Simulation summary

Formula & Symmetry & System & Method & Remark & Result & experiment \\
\hline
WO3 & P4/nmm & +2% uniaxial strain along [110] & PET-MAD-S 1.6 (machine-learned potential) & - & mean atomic volume 14.1 A^3/atom & unstrained WO3 (P4/nmm): volume 13.83 Å³/atom (diffraction) \\
monoclinic SnPtTe4 & P2/m, No. 10 & - & LDA (VWN) & - & electronic density of states near the Fermi level (within about 0.2 eV) 0.391 states/eV per atom & - \\
monoclinic CoPt3Ge2Si2 & Pm, No. 6 & on the lattice of CoNi3Ge2Si2 & SCAN & - & electronic density of states near the Fermi level (within about 0.2 eV) 0.217 states/eV per atom & - \\
monoclinic HfTi7N8 & P2/m, No. 10 & - & PBEsol & - & length of lattice vector a 5.205 Å; unit cell dimension b 3.004 Å; unit-cell parameter c 9.959 Å; density ρ 6.773 g/cm3; ⟨dNN⟩ 2.103 Å; lattice parameter β (conventional cell) 99.93 deg & - \\
CuSO4 & F-43m & - & PBE & - & density ρ 2.155 g/cm3; ⟨dNN⟩ 1.555 Å; length of lattice vector a 7.894 Å; average distance from the Cu site to its 4 nearest neighbors 1.940 Å & CuSO4 (chalcocyanite, Pnma): density 3.902 g/cm³ (synthetic, from X-ray cell) \\
Ni2CuAg & Amm2 & - & PBEsol & - & density ρ 9.865 g/cm3; ⟨dNN⟩ 2.491 Å; length of lattice vector a 4.212 Å; unit cell dimension b 5.200 Å; unit-cell parameter c 8.879 Å; average distance from the Ag site to its 12 nearest neighbors 2.599 Å & - \\
hexagonal MgZnPF & P-6m2, No. 187 & - & HSE06 & - & calculated direct band gap 1.078 eV & - \\
hexagonal NiMoP2 & P6_3/mmc, No. 194 & +1.2% uniaxial strain along [0001] & PBE & - & calculated E_gap 0.00 eV & - \\
fcc Ca & Fm-3m & -3% uniaxial strain along [001] & MEAM (force field) & - & energy difference ΔE with respect to the unstrained lattice 1.239 meV/atom; uniaxial stress (tension positive) -0.285 GPa & - \\
orthorhombic dicalcium ruthenate & Cmce, No. 64 & -0.75% uniaxial strain along [010] & SevenNet-0 (machine-learned potential) & - & mean atomic volume 12.8 A^3/atom & unstrained Ca2RuO4 (Pbca): volume 12.69 Å³/atom (diffraction) \\
orthorhombic TaHf2NbSi4 & Pmmm, No. 47 & - & PW91 & doubtful: it includes the strain energy of another functional's geometry & formation energy per atom -0.33 eV atom⁻¹ & - \\
monoclinic SnHg3Se2Te2 & C2/m, No. 12 & - & PBE & - & mean atomic volume 27.9 A^3/atom & - \\